AsAu<sub>2</sub>O<sub>8</sub>P (C2, monoclinic) by PBEsol → calculated band gap 1.90 eV
FeNb<sub>2</sub>PtSn<sub>2</sub> (I-42d, tetragonal), +3% biaxial strain in the (100) plane by HSE06 → calculated band gap 1.04 eV
BaSrScNbO6 (Cm), -0.5% biaxial strain in the (001) plane by GW (G₀W₀@HSE06) → calculated band gap 4.97 eV
Nb<sub>2</sub>TaW<sub>3</sub> (P2/m, monoclinic) by r²SCAN → calculated band gap 0.00 eV
AlRhRuTi (F-43m, cubic) by HSE06 → calculated band gap 0.54 eV
Au<sub>4</sub>Cr (I4/m, tetragonal) by r²SCAN (remark: not the ground state) → calculated band gap 0.00 eV
STO (SrTiO<sub>3</sub>) (R-3c, rhombohedral) by r²SCAN → calculated band gap 2.33 eV [experimental value: SrTiO3 (cubic perovskite, Pm-3m): band gap 3.1 eV]
vacancy-ordered double perovskite cesium hexachlorohafnate by HSE06 → calculated band gap 5.64 eV [experimental value: optical gap 5.6 eV (powder, photoluminescence excitation maximum of the intrinsic 375 nm emission)]